Mg$_{2}$RuGe (P6$_{3}$/mmc, hexagonal) / r²SCAN / volume 17.4 A^3/atom
Sn4P3S (Pm-3m), (100) surface / GGA-PBEsol / surface energy per unit area 0.44 J m⁻²
Hg3As2O2F8 (P-1), no spin / r2SCAN+rVV10 / calculated bandgap 0.58 eV
KNaLi$_{12}$S$_{7}$ (P-6, hexagonal) / evGW0 from r2SCAN / minimum direct band gap (evGW0) 6.23 eV
AcPt3 (Pm-3m) / r²SCAN / volume 19.9 A^3/atom
oxovanadium(V) phosphate (Pnma, orthorhombic) / r²SCAN / volume 13.8 A^3/atom; vs expt.: volume 11.87 Å³/atom (diffraction)
NaMgPdH$_{6}$ (F-43m, cubic) / linear response in PBEsol / total EPC strength 1.91
Sr$_{8}$TiSn$_{3}$O$_{16}$ (Immm, orthorhombic) / r²SCAN (remark: or more) / m*$_{e}$ along the heaviest axis 50 m_e
NaClO$_{2}$ (C2/c, monoclinic) / r2SCAN+rVV10 / crystallographic density D$_{x}$ 2.64 g/cm^3 / decomposition energy ΔE$_{d}$ (compound minus competing phases) 321 meV atom⁻¹ / cohesion energy 2.82 eV/atom; vs expt.: density 2.468 g/cm³
Nb$_{2}$CuBe$_{3}$ (R-3m, rhombohedral) / r²SCAN / calculated bandgap 0.00 eV
NdRu2BeC (Cmcm) / GGA-PBEsol / full-QHA α$_{V}$/3 at 300 K (PBEsol) 7.5 10⁻⁶/K / fraction of the positive thermal expansion canceled by negative-Grüneisen modes at 300 K (PBEsol) 0.0 %
HgZn3O4 (C2/c) / r2SCAN+rVV10 / formation enthalpy -1.32 eV/atom
TiTa$_{2}$ (I4/mmm, tetragonal), wavelength: 633, thickness: 10 / PBE, from the optical spectrum / ħω_p (Drude) 6.30 eV
CsIn$_{4}$As$_{2}$ (I4/mmm, tetragonal) / r²SCAN / crystallographic density D$_{x}$ 5.19 g/cm^3 / decomposition energy ΔE$_{d}$ (compound minus competing phases) 65 meV atom⁻¹ / DOS at E$_{F}$ 0.39 per eV per atom
RaAcIrPt (P3m1, trigonal) / GGA-PBEsol / formation enthalpy -0.47 eV/atom
Ir4Zn3Ge (Im-3m) / a learned potential, Reuss's bound at 300 K, on a structure that the potential relaxed and DFT didn't / Reuss bulk modulus at 300 K from a machine-learning interatomic potential 226.5 GPa